| Formula | Symmetry | Case | Method | Remark | Result | lab value |
|---|---|---|---|---|---|---|
| V2Co3Si4 | P-3m1 | Pd(Co) center (next to 4 Si and 4 V), 16.7% Pd-doped | WC | - | DOS within ~0.4 eV of E_F 0.596 states/eV per atom | - |
| Zn4MnSe5 | R3m | Br(Se) center (site 1 of 5), 20% Br-doped | DFT (PBE) | - | unit cell dimension a 4.052 Å; unit cell dimension c 51.49 Å; mean dopant-site bond length (CN = 4) 2.701 Å; relative change in mean atomic volume 1.757 % | - |
| Ta2O5 (ditantalum pentoxide) | Pmmn | (010) slab, d_slab = 19.7 Å | revPBE | - | theoretical direct gap E_g,dir 1.908 eV | bulk Ta2O5 (Amm2): band gap = 4.0 eV (powder, diffuse reflectance) |
| (11-20) GaBAs2 surface | R3m | d_slab = 11.2 Å | PBE+D3(BJ) | - | theoretical energy band gap 0.37 eV | - |
| CuBiOTe | P4/nmm | neutral Bi vacancy, 32-atom cell | DFT (PBE) | - | average outward relaxation of the first-neighbor shell around the defect 0.205 Å; maximum change in position of a host atom 0.206 Å | - |
| Ag2Cr3Se4S2Te | P3 | - | rev-vdW-DF2 | doubtful: it includes the strain energy of another functional's geometry | ΔH_f -0.35 eV/atom | - |
| Sn3PbC2Ge2 | R3m | - | PET-MAD-S 1.6 (machine-learned potential) | - | compression modulus 45 GPa | - |
| (0001) Mo5W2 surface | R-3m | d_slab = 19.0 Å | DFT (PBEsol) | - | DOS within ~0.2 eV of E_F 0.704 states/eV per atom | - |
| Zn5SeTe4 | I-4 | - | PET-MAD-S 1.6 (machine-learned potential) | - | compression modulus 49 GPa | - |
| ZnMg2O3 | P-6m2 | - | HSE06 hybrid DFT | - | theoretical largest energy gap near the Fermi level 3.654 eV; theoretical energy of the lowest unoccupied state relative to the highest occupied state 3.654 eV | - |
| HfSeS | P-3m1 | Bi(Hf) center (next to 6 Se), 1 out of 12 | PBE+D3(BJ) | - | substitutional energy 4.09 eV | - |
| ordered Hf0.4Zr0.6S2 | - | P(S) center (site 2 of 5) in a sheet, 1 out of 20 | r2SCAN meta-GGA | - | unit cell dimension a 3.660 Å; unit cell dimension b 15.99 Å; thickness t measured between outermost atomic centres 2.993 Å; mean dopant-site bond length (CN = 3) 2.578 Å; relative change in area per atom -0.614 % | - |